PET-OMAD-S (machine-learned potential) run on NaSe in C2/m, No. 12 finished: volume = 24.0 Å^3/atom
r2SCAN+SOC run on ordered MgLaCuSi1.5Ge0.5 in C2, No. 5 finished: volume = 19.3 Å^3/atom
PET-OMAD-S (machine-learned potential) run on ZrMoGe2Si2 in C2/m, No. 12 finished: volume = 15.6 Å^3/atom
DFT-PBEsol run on SrSnP2O8 in P-3, No. 147 finished: volume = 12.7 Å^3/atom [experiment: SrSnP2O8 (C2/c): volume = 13.23 Å³/atom (293 K, diffraction)]
PET-OMat-S (machine-learned potential) run on La2AuGe in Amm2, No. 38 finished: volume = 28.0 Å^3/atom
OFR2 run on chalcopyrite In0.5Ga0.5P finished: volume = 22.6 Å^3/atom
HSE06+D3(BJ) run on ordered InSe2.5S0.5 in P1, No. 1, +2% uniaxial deformation along [001] finished: volume = 26.7 Å^3/atom
r2SCAN+SOC run on Au3Cu5 in Cmmm, No. 65, under 3 GPa pressure finished: volume = 13.5 Å^3/atom
PBEsol+D3(BJ) run on ordered Mg0.4Cd0.2Zn0.4Se in R3m, No. 160, +1.5% biaxial strain parallel to (0001) finished: volume = 25.1 Å^3/atom
CHGNet 0.3.0 (machine-learned potential) run on TiSe2 in P4_2/mnm, No. 136 finished: volume = 23.1 Å^3/atom [experiment: TiSe2 (P-3m1): volume = 21.60 Å³/atom (diffraction)]
DFT-PBEsol run on LiVO2 in R-3m finished: volume = 8.2 Å^3/atom
WC run on GeF3 in Fm-3m, No. 225 finished: volume = 16.1 Å^3/atom
PBEsol+D3 run on chalcopyrite CuInTe2, -0.5% biaxial strain parallel to (110) finished: volume = 28.4 Å^3/atom [experiment: unstrained CuInTe2 (I-42d): volume = 29.33 Å³/atom (diffraction)]
MACE-MPA-0 (machine-learned potential) run on Mo2TiSi3 in Amm2, No. 38, +1.5% uniaxial deformation along [010] finished: volume = 14.3 Å^3/atom
DFT-PBEsol run on Hf4CuC2S in P-6m2, No. 187 finished: volume = 14.8 Å^3/atom
r2SCAN+D3(BJ) run on ZnSb2Te in R3m finished: volume = 31.0 Å^3/atom
Stillinger-Weber (force field) run on ZnS in P3m1, No. 156, -1.5% biaxial strain parallel to (10-10) finished: volume = 19.5 Å^3/atom [experiment: unstrained ZnS (8-layer polytype, P63mc): volume = 19.71 Å³/atom (diffraction)]
DFT-PBEsol run on Ag2GeSe2Te in Imm2, No. 44 finished: volume = 26.7 Å^3/atom
DFT (r2SCAN) run on TaMo3 in Cmcm, No. 63 finished: volume = 16.1 Å^3/atom
rVV10+U run on Cu2MgSiSeSTe2 in Cm, No. 8 finished: volume = 25.0 Å^3/atom
DFT (r2SCAN) run on MgZn8 in I4/mmm finished: volume = 14.9 Å^3/atom
BEEF-vdW run on Ca2SeH2 in I4/mmm finished: volume = 17.5 Å^3/atom
DFT (r2SCAN) run on Sr3PtO4 in I4/mmm, No. 139 finished: volume = 15.8 Å^3/atom
SevenNet-0 (machine-learned potential) run on Ba3Lu4O9 in R32, No. 155, -1% biaxial strain parallel to (0001) finished: volume = 16.1 Å^3/atom [experiment: unstrained Ba3Lu4O9 (R3): volume = 16.24 Å³/atom (diffraction)]
DFT (r2SCAN) run on Sr2BiSbO6 in R-3, No. 148, under 2 GPa pressure finished: volume = 14.6 Å^3/atom
DFT-PBEsol run on ordered BaSe0.5Te0.5 in R-3m, No. 166 finished: volume = 38.5 Å^3/atom
DFT (r2SCAN) run on Sc3ZrO in Pm-3m finished: volume = 18.6 Å^3/atom
r2SCAN+rVV10 run on Ni3Co2Cu in P-3m1 finished: volume = 10.9 Å^3/atom
DFT (r2SCAN) run on SrMg5 in F-43m, No. 216 finished: volume = 27.3 Å^3/atom
DFT-PBEsol run on Ag2CdThTe4 in P2/m, No. 10 finished: volume = 27.8 Å^3/atom
PET-MAD-S 1.6 (machine-learned potential) run on Al2BPAs2 in P3m1, No. 156, under 6 GPa pressure finished: volume = 17.9 Å^3/atom
DFT (LDA) run on Ni2AuCd in P4/mmm, No. 123, +0.5% uniaxial deformation along [100] finished: volume = 13.6 Å^3/atom